Simulation summary

formula & space group & theory & atomic volume [Å³ per atom] & lab value \\
\hline
BaHfSn2O7 & C2 & DFT (PBEsol) & 16 & - \\
As1 Cs4 I1 & C2/m & SevenNet-0 (machine-learned potential) & 68 & - \\
ordered GeS0.25Se0.75 & P2_1/m & rVV10 & 24 & - \\
ordered Ti0.75Zr0.25O2 & I-42m & PBEsol+U & 10 & - \\
Sc2Ir3Zn & P-3m1 & r2SCAN+SOC & 15 & - \\
ordered TiIn1.5Al1.5 & Pmmm & r2SCAN meta-GGA & 18 & - \\
V5Cr4 & I4/mmm & DFT (PBEsol) & 12 & - \\
Ba1 N4 W1 Zr1 & P2_1/m & r2SCAN meta-GGA & 17 & - \\
InAlS3 & Cmc21 & r2SCAN+D3(BJ) & 22 & - \\
Ag1 Br3 Cl3 Cs2 Pb1 & Fmm2 & vdW-DF3-opt1 & 32 & - \\
C1 Nb2 Se2 & P-3m1 & vdW-DF-C09 & 17 & - \\
K1 P2 Rh2 & I4/mmm & SevenNet-0 (machine-learned potential) & 21 & volume = 19.59 Å³/atom (diffraction) \\
L10 VIr & P4/mmm & DFT (PBEsol) & 13 & volume = 14.00 Å³/atom (diffraction) \\
Ni1 Pt1 Si2 & Pmn2_1 & PET-OMat-S (machine-learned potential) & 14 & - \\
Co3 Ni2 Pt1 Rh2 & Cm & PET-OMat-S (machine-learned potential) & 12 & - \\
Ba1 S2 Sr1 Te2 Zr1 & Cmcm & N12 & 30 & - \\